First-principles data

* Na3LiS4 [P3m1], -1% biaxial strain in the (0001) plane: LDA energy relative to the unstrained cell 1.389 meV/atom, mean in-plane stress, positive in tension -0.949 GPa
* Mg₂AuGe [F4̄3m, cubic], in the Mg₂CuGe lattice: r²SCAN mean distance to the nearest neighbour 2.803 Å, mean distance from the Au site to its 8 nearest neighbours 2.803 Å
* InGaS3 [Cm], +0.75% biaxial strain in the (010) plane: HSE06@PBE calculated smallest direct gap 2.077 eV; vs lab value: unstrained InGaS3 (P61): band gap = 2.73 eV (imaging spectroscopic ellipsometry)
* IrAgCuAl₉ [P4mm, tetragonal], (001) biaxial strain, ε = +0.75%: PBEsol density of states within about 0.4 eV of the Fermi level 0.346 states/eV per atom, mean in-plane stress, positive in tension 1.291 GPa
* LiAsF₆ [R3̄, rhombohedral], (0001) biaxial strain, ε = -1.6%: PBE0@PBE calculated band gap 9.03 eV
* ordered InP₀.₈As₀.₂ [Imm2, orthorhombic], -1.5% uniaxial deformation along [010]: PBE longest distance from P to its first shell of neighbours 2.588 Å, mean transverse strain 0.397 %
* PtPdSi2 [P21/m], -1% biaxial strain in the (001) plane: PBE density of states within about 0.2 eV of the Fermi level 0.240 states/eV per atom
* InFe₃O₆ [R3, rhombohedral]: PBEsol lattice constant a 5.135 Å, lattice constant c 13.83 Å, density 5.968 g/cm³, mean distance to the nearest neighbour 1.950 Å, shortest distance from Fe to its first shell of neighbours 1.927 Å, longest distance from Fe to its first shell of neighbours 2.132 Å
* MgVAsO6 [Cm]: r²SCAN volume 12.2 Å³ per atom
* AlBN₂ [Pm, monoclinic]: HSE06@PBE calculated smallest direct gap 4.499 eV
* CoAg₂Al [P3m1, trigonal]: r²SCAN density of states within about 0.2 eV of the Fermi level 0.386 states/eV per atom, mean Fermi velocity 5.970 10⁵ m/s, spin polarisation near the Fermi level -12.70 %
* TiTaSi4 [P21/m], P21/m order with 33% unlike pairs: LDA formation energy -0.52 eV per atom
* LiCu2CrF7 [C2/c]: r²SCAN magnetic moment 0.36 μB per atom
* CsTe₂O₆ [Fd3̄m, cubic]: PBE density of states within about 0.4 eV of the Fermi level 0.074 states/eV per atom
* cubic SrTiO₃ [Pm3̄m, cubic], +0.8% uniaxial deformation along [110]: PBE energy relative to the unstrained cell 0.637 meV/atom, uniaxial stress, positive in tension 2.124 GPa
* bcc Au: AM05 volume 17.2 Å³ per atom; vs lab value: Au (Fm-3m): volume = 16.88 Å³/atom (293 K, diffraction)